{"formula": "monoclinic Ag2CdGeSeS3", "sg": "Cm", "xc": "hybrid DFT (HSE06)", "formation energy [eV per atom]": -0.43}
{"formula": "orthorhombic potassium difluorodioxoiodate (KIO2F2)", "sg": "Pca2_1", "xc": "DFT (r2SCAN)", "formation energy [eV per atom]": -1.55, "experiment": "formation enthalpy = -876.6 kJ/mol (single crystal, 298 K)"}
{"formula": "hexagonal ordered Mg7Ga0.5Al0.5", "sg": "P-6m2", "xc": "DFT (r2SCAN)", "formation energy [eV per atom]": -0.01}
{"formula": "rhombohedral MgZr2H6", "sg": "R-3m", "xc": "DFT (r2SCAN)", "formation energy [eV per atom]": -0.53}
{"formula": "triclinic CuC4H4O4·H2O", "sg": "P-1", "xc": "r2SCAN+rVV10", "formation energy [eV per atom]": -0.75}
{"formula": "Sr6Ni", "sg": "Cmcm", "xc": "DFT (r2SCAN)", "formation energy [eV per atom]": 0.00}
{"formula": "Li4Ni3Ti3Nb2O16", "sg": "Cm", "xc": "r2SCAN+U", "formation energy [eV per atom]": -2.60}
{"formula": "orthorhombic PbGa2O4", "sg": "Ama2", "xc": "DFT (r2SCAN)", "formation energy [eV per atom]": -1.85}
{"formula": "rhombohedral Li2Ta4O11", "sg": "R-3c", "xc": "DFT (r2SCAN)", "formation energy [eV per atom]": -2.98}
{"formula": "monoclinic Be2Ge2AsP3", "sg": "C2", "xc": "DFT (r2SCAN)", "formation energy [eV per atom]": -0.31}
{"formula": "Zr2N2S", "sg": "P63/mmc", "xc": "r2SCAN+rVV10", "formation energy [eV per atom]": -2.04}
{"formula": "tetragonal CaCu2P2", "sg": "I4/mmm", "xc": "DFT (r2SCAN)", "formation energy [eV per atom]": -0.65}
{"formula": "MgAuGa", "sg": "P-62m", "xc": "DFT (r2SCAN)", "formation energy [eV per atom]": -0.45}
{"formula": "orthorhombic Ti3NbC4", "sg": "Cmmm", "xc": "DFT (r2SCAN)", "formation energy [eV per atom]": -0.92}
{"formula": "chalcopyrite beryllium silicon nitride", "sg": "I-42d", "xc": "DFT (r2SCAN)", "formation energy [eV per atom]": -1.40}
{"formula": "cubic Mg2Ir6B", "sg": "Fm-3m", "xc": "DFT (r2SCAN)", "formation energy [eV per atom]": -0.31}
{"formula": "Ra2CuTeO6", "sg": "I4/mmm", "xc": "r2SCANh", "formation energy [eV per atom]": -1.92}
{"formula": "monoclinic Cu2SnSe2S", "sg": "Cc", "xc": "DFT (r2SCAN)", "formation energy [eV per atom]": -0.36}
{"formula": "orthorhombic VMn2PdP2", "sg": "Pmc2_1", "xc": "DFT (r2SCAN)", "formation energy [eV per atom]": -0.61}
{"formula": "orthorhombic NaDyTi2O6", "sg": "Imm2", "xc": "r2SCAN+U", "formation energy [eV per atom]": -3.32}
{"formula": "Na8As2Te", "sg": "Immm", "xc": "DFT (r2SCAN)", "formation energy [eV per atom]": -0.68}
{"formula": "rhombohedral sodium metaborate (NaBO2)", "sg": "R-3c", "xc": "DFT (r2SCAN)", "formation energy [eV per atom]": -2.44, "experiment": "formation enthalpy = -977 kJ/mol (298 K)"}
{"formula": "tetragonal Mn2Pd3", "sg": "I4/mmm", "xc": "DFT (r2SCAN)", "formation energy [eV per atom]": -0.48}
{"formula": "maleevite (BaSi2B2O8)", "xc": "DFT (r2SCAN)", "formation energy [eV per atom]": -3.00}
{"formula": "orthorhombic Mg2VO3", "sg": "Immm", "xc": "r2SCAN+U+rVV10", "formation energy [eV per atom]": -2.75}
{"formula": "tetragonal CaRhZn3", "sg": "P4/nmm", "xc": "DFT (r2SCAN)", "formation energy [eV per atom]": -0.37}
{"formula": "Sr2LuRuO6", "sg": "P21/c", "xc": "hybrid DFT (HSE06)", "formation energy [eV per atom]": -2.54}
{"formula": "rhombohedral Cr3Mn3Ni16Si7", "sg": "R3m", "xc": "DFT (r2SCAN)", "formation energy [eV per atom]": -0.47}
{"formula": "L10 iron platinum", "sg": "P4/mmm", "xc": "DFT (r2SCAN)", "formation energy [eV per atom]": -0.34, "experiment": "formation enthalpy = -45.9 kJ/mol (give or take 0.02)"}
{"formula": "rhombohedral dicopper trioxide (Cu2O3)", "sg": "R-3c", "xc": "r2SCAN+U", "formation energy [eV per atom]": -0.48}
{"formula": "CuPt-ordered Ga0.5Al0.5As", "xc": "r2SCAN+rVV10", "formation energy [eV per atom]": -0.52}
{"formula": "Fe3Ni4Al", "sg": "I4/mmm", "xc": "DFT (r2SCAN)", "formation energy [eV per atom]": -0.21}